Calculated properties

[DFT (PBEsol)] CeZrNi4 [F-43m], V substituting for Zr, 1 in 4: lattice constant a = 6.950 Å, mean distance from the doped site to its 16 nearest neighbours = 2.888 Å, change in volume per atom = -0.970 %
[HSE06 hybrid DFT] epsilon-FeSi [P213], (001) surface, 4.4 Å film (remark: doubtful): calculated smallest direct gap = 0.839 eV; vs experimental value: bulk FeSi (cubic FeSi (B20), P213): smallest direct gap 0.07 eV (single crystal, 7 K, spectroscopic ellipsometry)
[DFT (PBE)] InScYN₃ [Imm2, No. 44], (0 1 0)-oriented surface, 7.1-Å-thick slab: electron affinity = 2.66 eV
[DFT (PBEsol)] 1T-MnLi₂O₂, (0001)-oriented surface, 10.5-Å-thick slab: mean distance to the nearest neighbour = 1.993 Å, distance between the film's outermost nuclei = 9.049 Å, shortest distance between two atoms = 1.933 Å
[DFT (PBEsol)] monoclinic zirconium dioxide: calculated smallest direct gap = 3.620 eV; vs experimental value: smallest direct gap 5.3 eV (monoclinic, electron energy loss spectroscopy)
[DFT (PBE)] MoVN₂ [P3̄m1, No. 164]: density of states within about 0.2 eV of the Fermi level = 0.470 states/eV per atom, mean Fermi velocity = 4.948 10⁵ m/s
[r2SCAN meta-GGA] ZnHg₃Cd₂Se₆ [Cm, No. 8], Cl-on-Se substitution (next to 2 Hg and 2 Zn), 16.7% Cl substitution (remark: doubtful): lattice constant c = 7.144 Å
[rev-vdW-DF2] ordered Hf₀.₈Zr₀.₂Se₂ [C2/m, No. 12], 2D form, 2-layer-thick film: electron affinity = 5.27 eV